First-principles data

We ran GGA-PBEsol on FeB-type TiSi (Pnma) (remark: without LO-TO splitting) and found that its top zone-centre optical mode is 465 cm^-1.
We ran GGA-PBEsol on trigonal Sc2InN3 (P-3m1) (biaxially strained by -2% in the (10-10) plane) and found that its calculated bandgap energy is 0.70 eV.
Experimentally, unstrained GaP (F-43m) has a volume of 20.24 Å³/atom (diffraction). When wurtzite GaP (uniaxial strain ∥ [1-100]: +1%) is calculated with PET-OMAD-S (machine-learned potential), the average volume per atom is 20.2 A^3/atom.
We ran GGA-PBE on tetragonal W4Ag (I4/m) and found that its ρ_0λ along c is 8.099 10⁻¹⁶ Ω m².